formula  symmetry  method  volume per atom [Å³/atom]  experimental value
ThAs  Fm-3m  r2SCAN+rVV10  26.9  volume = 26.62 Å³/atom (diffraction)
Sn2Ni2Nd  I4/mmm  DFT-r2SCAN  20.2  volume = 19.69 Å³/atom (diffraction)